Simulation summary

vacancy-ordered double perovskite cesium hexachlorostannate
functional: PBEsol
cell volume per atom: 30.8 Å3/atom
observed: volume 30.77 Å³/atom (diffraction)

ordered Ta1.5Nb0.5O5 [Amm2], hydrogen incorporated on the oxygen sublattice (site 3 of 6), 1 in 20
functional: PBEsol
ΔE_sub: 4.72 eV

Li2TaNbO6 [R-3], (11-20) slab, 5.2 Å film
functional: PBEsol
remark: doubtful: the cells may differ in a second way, such as a distortion that only some of them made, so their differences needn't come from the stated change
ionization energy: 6.55 eV

ordered Hf0.5Zr0.5O2 [P2_1/m]
functional: LAK
remark: doubtful: it includes the strain energy of another functional's geometry
formation energy from the elements: -3.85 eV atom⁻¹

ordered Zr0.5Ti0.5Si [Pmc2_1], (010) slab, 10.4 Å film
functional: PBE
E_surf: 2.27 J/m^2

RbFe2Bi2 [I4/mmm], (101) surface, 3.5 Å film
functional: PBE
remark: doubtful: it includes the strain energy of another functional's geometry
E_surf: 0.59 J/m^2

Ti3Nb [I4/mmm]
functional: PBE
formation energy from the elements: 0.08 eV atom⁻¹

theta-Al2O3 [C2/m], (001) surface, 5.5 Å film
functional: r²SCAN
EA: 2.98 eV
observed: Al2O3 (phase not stated): electron affinity 1.35 eV

Ti4PdPt3Si4 [P-43m]
functional: r²SCAN
hole effective mass mh* harmonically averaged over directions: 0.741 m_0

LiMoC2 [R-3m], (11-20) slab, 7.7 Å film
functional: PBEsol
E_surf: 0.75 J/m^2

PtCoO2 delafossite, (11-20) slab, 7.0 Å film
functional: PBEsol
mean NN distance: 1.886 angstrom
extent of the slab's atomic coordinates along the surface normal: 5.588 angstrom
min. internuclear distance: 1.837 angstrom

HgZnSSe [R3m], (11-20) slab, 8.1 Å film
functional: PBE
ionization energy: 5.71 eV

BiSb3SeTe5 [Cm]
functional: MACE-MPA-0+D3(BJ) (machine-learned potential)
formation energy from the elements: -0.18 eV atom⁻¹

D019 WIr3, tantalum incorporated on the tungsten sublattice, 1 in 6
functional: r²SCAN
DOS within ~0.4 eV of EF: 0.507 states/eV per atom

Fe3Ni3O8 [R-3m]
functional: PBEsol
remark: doubtful
DOS within ~0.4 eV of EF: 0.683 states/eV per atom
DOS spin polarization near EF: -82.36 %
max. atomic spin moment ms: 1.335 μ_B

C54 TiSi2 [Fddd], (001) surface, 8.6 Å film
functional: LDA
remark: doubtful: it includes the strain energy of another functional's geometry
E_surf: 2.26 J/m^2

Si3Ge2Sn [Imm2], (100) slab, 8.1 Å film, hydrogen-capped
functional: PBE
excess energy per unit surface area vs. the bulk and free H2 molecules: 0.216 J/m^2

CrAs (chromium arsenide) [Pnma], (010) slab, 3.6 Å film
functional: PBE
mean NN distance: 2.444 angstrom
extent of the slab's atomic coordinates along the surface normal: 2.454 angstrom
min. internuclear distance: 2.444 angstrom

Cu2InAlO4 [P-3m1], silicon incorporated on the aluminum sublattice, 1 in 4
functional: PET-OMat-S (machine-learned potential)
ΔE_sub: 2.75 eV

SrPtSi [P2_13]
functional: PBEsol
unit-cell parameter a: 6.472 angstrom
observed: a = 6.499 Å (single crystal, 293 K, single-crystal X-ray diffraction)

Sn8Ge4PbSi3 [P3m1]
functional: LDA
remark: doubtful: it includes the strain energy of another functional's geometry
formation energy from the elements: 0.17 eV atom⁻¹

LiMg4B3N6 [Im-3m]
functional: PBEsol
formation energy from the elements: -0.80 eV atom⁻¹

Cs6AuCuO2 [P-6m2], neutral vacant cesium site (site 2 of 2), 30-atom cell
functional: PBEsol
average outward displacement of the defect's nearest neighbors: 0.209 angstrom
greatest distance moved by any host atom: 0.572 angstrom

Ti3NbAl2C2 [P3m1], (11-20) slab, 7.7 Å film
functional: SevenNet-l3i5 (machine-learned potential)
E_surf: 2.20 J/m^2

half-Heusler titanium cobalt antimonide, neutral hydrogen in an interstitial position, 24-atom cell, from the pure elements
functional: PBEsol
ΔEf: 1.06 eV

MoNiSi [F-43m], palladium incorporated on the nickel sublattice, 1 in 8
functional: rSCAN
DOS within ~0.4 eV of EF: 0.810 states/eV per atom
DOS spin polarization near EF: 11.60 %
net μ_spin per cell: 4.36 μ_B
max. atomic spin moment ms: 0.488 μ_B

TiVO4 [Pc]
functional: PBE
remark: doubtful: it includes the strain energy of another functional's geometry
formation energy from the elements: -2.68 eV atom⁻¹

Sr2Ca2SiGe [Pmn2_1], (100) slab, 4.9 Å film
functional: LDA
remark: doubtful: it includes the strain energy of another functional's geometry
E_surf: 0.62 J/m^2

CuAsS, (001) surface slab, about 11 Å thick, with Bi for the outermost As
functional: r²SCAN
DOS within ~0.2 eV of EF: 0.362 states/eV per atom

TlGaTe2 (thallium gallium telluride) [I4/mcm], (100) slab, 8.4 Å film
functional: HSE06@PBE
ionization energy: 5.81 eV

Al2In2Sb3As [Cmm2]
functional: PBE
bulk modulus: 44 GPa

ordered Cd0.5Zn0.5S [R3m], (11-20) slab, 5.9 Å film
functional: GLLB-SC
computed minimum direct band gap: 3.677 eV